Computed values

LuAuGe (P63mc), at 4 GPa by DFT (PBEsol) -> lattice constant a 4.344 Å, lattice constant c 6.897 Å, density 13.10 g/cm³, mean distance to the nearest neighbour 2.681 Å, shortest distance from Lu to its first shell of neighbours 2.877 Å, longest distance from Lu to its first shell of neighbours 3.449 Å [expt.: LuAuGe (P63mc) at ambient pressure: a = 4.378, c = 7.114 Å (X-ray diffraction)]
delafossite ScCuO2 (R-3m), at 2.5 GPa by DFT (PBEsol) -> lattice constant a 3.183 Å, lattice constant c 16.95 Å, density 4.707 g/cm³, mean distance to the nearest neighbour 1.882 Å, shortest distance from Cu to its first shell of neighbours 1.810 Å, longest distance from Cu to its first shell of neighbours 1.810 Å [expt.: ScCuO2 (delafossite, R-3m) at ambient pressure: a = 3.22, c = 17.099 Å]
alpha-cristobalite SiO2 (P41212), at 3 GPa by DFT (PBEsol) -> lattice constant a 4.800 Å, lattice constant c 6.547 Å, density 2.646 g/cm³, mean distance to the nearest neighbour 1.620 Å, shortest distance from O to its first shell of neighbours 1.620 Å, longest distance from O to its first shell of neighbours 1.623 Å [expt.: SiO2 (low cristobalite, P41212) at ambient pressure: density 2.3 g/cm³ (296 K); SiO2 (low-cristobalite, P41212) at ambient pressure: a = 4.97, c = 6.94 Å]
Ti2AlC MAX phase by DFT (PBEsol) -> lattice constant a 3.038 Å, lattice constant c 13.63 Å, density 4.108 g/cm³, mean distance to the nearest neighbour 2.285 Å, shortest distance from Ti to its first shell of neighbours 2.090 Å, longest distance from Ti to its first shell of neighbours 2.090 Å [expt.: a = 3.06, c = 13.62 Å (H phase, Cr2AlC type), density 4.11 g/cm³ (theoretical density from lattice parameters)]
2H-SnS2 (P-3m1), -1% biaxial strain in the (0001) plane by PBE+D3(BJ) -> lattice constant a 3.631 Å, lattice constant c 5.844 Å, density 4.549 g/cm³, mean distance to the nearest neighbour 2.573 Å, shortest distance from S to its first shell of neighbours 2.573 Å, longest distance from S to its first shell of neighbours 2.573 Å [expt.: unstrained SnS2 (hexagonal, P-3m1): density 4.5 g/cm³; unstrained SnS2 (trigonal layered, P-3m1): a = 3.646, c = 5.893 Å (single crystal, single-crystal XRD)]
hcp Zn (P63/mmc), -2.4% biaxial strain in the (0001) plane by DFT (PBEsol) -> lattice constant a 2.571 Å, lattice constant c 5.052 Å, density 7.510 g/cm³, mean distance to the nearest neighbour 2.571 Å, shortest distance from Zn to its first shell of neighbours 2.571 Å, longest distance from Zn to its first shell of neighbours 2.930 Å [expt.: unstrained Zn (distorted hcp, P63/mmc): density 7.14 g/cm³ (298 K); unstrained Zn (hexagonal, P63/mmc): a = 2.66, c = 4.94 Å]
AuGa2 (Fm-3m) by DFT (PBEsol) -> lattice constant a 6.085 Å, density 9.915 g/cm³, mean distance to the nearest neighbour 2.635 Å, shortest distance from Au to its first shell of neighbours 2.635 Å, longest distance from Au to its first shell of neighbours 2.635 Å [expt.: a = 6.095 Å (cubic)]
scheelite-type KTcO4 (I41/a) by DFT (r2SCAN) -> lattice constant a 5.648 Å, lattice constant c 12.58 Å, density 3.327 g/cm³, mean distance to the nearest neighbour 1.889 Å [expt.: a = 5.654 Å (scheelite, X-ray diffraction)]
ScPt (R-3m) by DFT (PBEsol) -> lattice constant a 4.612 Å, lattice constant c 5.650 Å, density 11.49 g/cm³, mean distance to the nearest neighbour 2.824 Å, mean distance from Pt to its 8 nearest neighbours 2.824 Å
InGaO3 II by DFT (PBEsol) -> lattice constant a 3.329 Å, lattice constant c 12.06 Å, density 6.672 g/cm³, mean distance to the nearest neighbour 1.992 Å, shortest distance from O to its first shell of neighbours 1.922 Å, longest distance from O to its first shell of neighbours 2.192 Å [expt.: a = 3.31, c = 12.039 Å (database record of J. Inorg. Nucl. Chem. 30)]
Rh by DFT (r2SCAN) -> lattice constant a 3.805 Å, density 12.41 g/cm³, mean distance to the nearest neighbour 2.690 Å, mean distance from Rh to its 12 nearest neighbours 2.690 Å [expt.: a = 3.804 Å (fcc, 298 K), density 12.41 g/cm³ (wrought metal)]
LiBaF3 (Pm-3m) by DFT (PBEsol) -> lattice constant a 3.970 Å, density 5.343 g/cm³, mean distance to the nearest neighbour 2.149 Å [expt.: a = 3.995 Å (perovskite), density 5.24 g/cm³ (single crystal)]
fluorite-type CoSi2, at 10 GPa by DFT (PBEsol) -> lattice constant a 5.231 Å, density 5.342 g/cm³, mean distance to the nearest neighbour 2.265 Å, shortest distance from Si to its first shell of neighbours 2.265 Å, longest distance from Si to its first shell of neighbours 2.265 Å, change in volume -4.533 % [expt.: CoSi2 (CaF2 type, Fm-3m) at ambient pressure: a = 5.37 Å; CoSi2 (cubic, Fm-3m) at ambient pressure: density 4.95 g/cm³]
LiBSiO4 (I-4), +1.6% biaxial strain in the (001) plane by DFT (PBEsol) -> lattice constant a 4.477 Å, lattice constant c 6.744 Å, density 2.698 g/cm³, mean distance to the nearest neighbour 1.581 Å, shortest distance from Li to its first shell of neighbours 2.051 Å, longest distance from Li to its first shell of neighbours 2.051 Å [expt.: unstrained LiBSiO4 (I-4): a = 4.379, c = 6.778 Å (single crystal, single-crystal diffraction)]
ScAlN2 (R3m), +0.8% uniaxial strain along [1-100] by DFT (PBEsol) -> lattice constant a 3.266 Å, lattice constant c 16.16 Å, density 3.355 g/cm³, mean distance to the nearest neighbour 1.948 Å, shortest distance from Al to its first shell of neighbours 1.896 Å, longest distance from Al to its first shell of neighbours 1.977 Å
zinc-blende GaAs (F-43m), at 3 GPa by DFT (PBEsol) -> lattice constant a 5.589 Å, density 5.504 g/cm³, mean distance to the nearest neighbour 2.420 Å, shortest distance from Ga to its first shell of neighbours 2.420 Å, longest distance from Ga to its first shell of neighbours 2.420 Å, change in volume -3.795 % [expt.: GaAs (zincblende, F-43m) at ambient pressure: a = 5.654 Å, density 5.31 g/cm³ (300 K)]